Simulation summary

HSE06 predicts that MnAl12 (Im-3) (-0.75% biaxial strain in the (001) plane) has a DOS within ~0.4 eV of E_F of 0.195 states/eV per atom.

HSE06 gives CsLiZrF6 (P-31c, No. 163) a ρ of 3.352 g/cm³, an average nearest-neighbor distance ⟨d_NN⟩ of 2.133 angstrom, an a of 5.505 angstrom and a lattice constant c of 13.03 angstrom.

Experimentally, AgInTe2 (I-42d) has a formation enthalpy of -115 kJ/mol (at 298 K, by electromotive force measurements). TM predicts that chalcopyrite silver indium telluride has a formation energy per atom of -0.17 eV atom⁻¹.

rVV10 predicts that O (oxygen) (C2/c, No. 15) has a V/N of 12.8 Å3/atom.

r2SCAN+rVV10 predicts that VSn3S4Te4 (P3m1) has an a of 3.763 angstrom, a lattice constant c of 25.75 angstrom, a ρ of 5.499 g/cm³ and an average nearest-neighbor distance ⟨d_NN⟩ of 2.684 angstrom.

r2SCAN predicts that a free-standing 2D crystal of ZrSn3Se8 has a CBM depth below vacuum of 5.83 eV.

PET-OMat-S (machine-learned potential) gives AgAlTe2 (silver aluminum telluride) (I-42d, No. 122) a Hill-averaged shear modulus G_H of 16.20 GPa, an aggregate Young's modulus Y (VRH) of 43.08 GPa, an elastic stiffness c11 of 57.16 GPa, an elastic stiffness c12 of 36.35 GPa, an elastic stiffness c13 of 35.16 GPa and an elastic stiffness c33 of 52.85 GPa.

PBEsol+DMFT predicts that Fe2Co3In (C2/m, No. 12) has a maximum long-time d-shell magnetic moment in the paramagnetic phase of 2.257 μB and a largest instantaneous d-electron local moment of 2.570 μB.

PET-OMAD-S (machine-learned potential) gives BaYAgTe3 (Cmcm, No. 63) a formation energy per atom of -1.26 eV atom⁻¹.

r2SCAN gives CaZnSi (P6_3/mmc, No. 194) ((0001) biaxial strain, ε_∥ = -2.25%, ε_⊥ = 0) a DOS within ~0.2 eV of E_F of 0.241 states/eV per atom, a strain energy of 14.53 meV atom⁻¹ and an average in-plane stress (σ_xx + σ_yy)/2 (tensile > 0) of -4.878 GPa.

N12-SX gives C10H8Br2Cl2Bi2Pt (P-1, No. 2) a computed E_g (direct) of 0.811 eV.

PBEsol+DMFT predicts that ZrTaTi2V2Ru2 (P-4m2, No. 115) has a maximum long-time d-shell magnetic moment in the paramagnetic phase of 1.573 μB, a largest instantaneous d-electron local moment of 2.358 μB and a ratio of the quasiparticle effective mass to the band mass of 2.406.

Measurements on unstrained MnSO4 (orthorhombic, Cmcm) find an ordered moment of 4.8 μB (for Mn, 4.2 K). LDA+U predicts that α-manganese sulfate (applied [010]–[100] shear of +3%) has a highest spin moment of any atom of 4.645 μB.

r2SCAN gives SrAu3Ga2 (P6/mmm, No. 191) a K_0 of 86 GPa.

Stillinger-Weber (force field) predicts that 15R-zinc sulfide (R3m, No. 160) (+0.75% [0001] uniaxial strain) has a strain energy of 0.227 meV atom⁻¹ and an axial stress under uniaxial loading (tensile positive) of 0.481 GPa.

Experimentally, BaNiO3 (P63/mmc) has a volume of 13.20 Å³/atom (diffraction). r2SCAN predicts that hexagonal perovskite barium nickelate has a V/N of 13.2 Å3/atom.